We ran HSE06 on orthorhombic AlGaO$_{3}$ in No. 63 and found that its calculated energy gap is 4.6 eV. Measurements on AlGaO3 (alloy, R-3c) find a band gap of 6.45 eV (film, XPS energy-loss onset).

When MgRh6Pt in C2/m is calculated with PBEsol, the average nearest-neighbor distance at the 12-coordinate Pt site is 2.705 angstrom.

When rhombohedral OsCsBr$_{6}$ in No. 166 (at 1 GPa) is calculated with HSE06, the calculated energy gap is 1.1 eV.

We ran r2SCAN0 on rhombohedral GaInSSe in No. 160 (+0.8% (0001) biaxial strain) and found that its calculated direct gap E$_{g}$,dir is 2.284 eV.

We ran r2SCAN on GaAl4As4Sb in I-4m2 and found that its hole conductivity effective mass (directional harmonic mean) is 0.236 m_0, its isotropic shear modulus μ (Hill approximation) is 41.92 GPa, its Young's modulus (Voigt–Reuss–Hill average) is 104.9 GPa, its elastic stiffness constant C$_{11}$ is 134.5 GPa and its elastic stiffness constant C$_{12}$ is 25.70 GPa.

We ran r2SCAN+rVV10 on Fe4ZnGaN2 in P-6m2 and found that its DOS near E$_{F}$ (about ±0.2 eV) is 0.425 states/eV per atom, its spin polarization P close to the Fermi level is -9.25 % and its maximum local spin moment is 2.649 μB.

When orthorhombic IrHfSi in No. 62 is calculated with WC, the calculated energy gap is 0.0 eV. Experimentally, IrHfSi (Pnma) has a band gap of 0 eV (C37 (Co2Si type), a metal, no gap).

We ran HSE06 on orthorhombic zinc tin trioxide in No. 38 and found that its calculated direct gap E$_{g}$,dir is 2.180 eV. Measurements on ZnSnO3 (R-3) find a band gap of 3.7 eV (powder, optical absorption).

When FeCo2Ni in I-4m2 (+1.6% biaxial strain in the (001) plane) is calculated with HISS (remark: doubtful: the cells may be in different spin or electronic states, so their differences needn't come from the stated change), the DOS near E$_{F}$ (about ±0.2 eV) is 0.349 states/eV per atom, the spin polarization P close to the Fermi level is -43.61 % and the maximum local spin moment is 3.415 μB.

When In3GaSb4 in P4/mmm is calculated with r2SCAN, the average volume per atom is 27 Å³/atom.

We ran HSE06 on SrCu2O3 in Cmmm (-3% uniaxial strain along [001]) and found that its calculated energy gap is 0.0 eV.

We ran AM05 on Ru6Cd5P in Immm (at 20 GPa) and found that its DOS near E$_{F}$ (about ±0.4 eV) is 1.064 states/eV per atom and its maximum local spin moment is 0.001 μB.